Calculated properties

When CeGe7O16 (space group P1, No. 1) is calculated with r²SCAN, the cell volume per atom is 15.8 Å^3/atom.
When InGaSb2 (space group I-42d) is calculated with r2SCAN+rVV10, the cell volume per atom is 31.4 Å^3/atom.
We ran r2SCAN+rVV10 on Sr2Hf3Zn7 (space group P3m1, No. 156) and found that its cell volume per atom is 22.1 Å^3/atom.
We ran r2SCAN+rVV10 on NaCl-type AgI and found that its cell volume per atom is 27.9 Å^3/atom. As measured, AgI (P6mm) has a volume of 34.45 Å³/atom (diffraction).
When Cs2NaInCl6 (space group Fm-3m, No. 225) is calculated with r2SCAN+rVV10, the cell volume per atom is 28.6 Å^3/atom.
We ran r2SCAN+U on MoO3 (space group I-43m, No. 217) and found that its cell volume per atom is 14.1 Å^3/atom. As measured, MoO3 (Pnma) has a volume of 12.69 Å³/atom (diffraction).
We ran r2SCAN+rVV10 on CsNaC14Bi6 (space group P6, No. 168) and found that its cell volume per atom is 20.0 Å^3/atom.
When Na2Y2Hg3 (space group P4mm, No. 99) is calculated with r2SCAN+rVV10, the cell volume per atom is 26.5 Å^3/atom.
When Li2MgNi3O8 (space group R-3m, No. 166) is calculated with r²SCAN, the cell volume per atom is 9.4 Å^3/atom.
When Heusler LiPd2Si is calculated with r²SCAN, the cell volume per atom is 12.9 Å^3/atom.
When NbNiAg (space group P4/nmm, No. 129) is calculated with r²SCAN, the cell volume per atom is 15.2 Å^3/atom.
We ran r²SCAN on LaCoAl (space group C2/m) and found that its cell volume per atom is 20.1 Å^3/atom.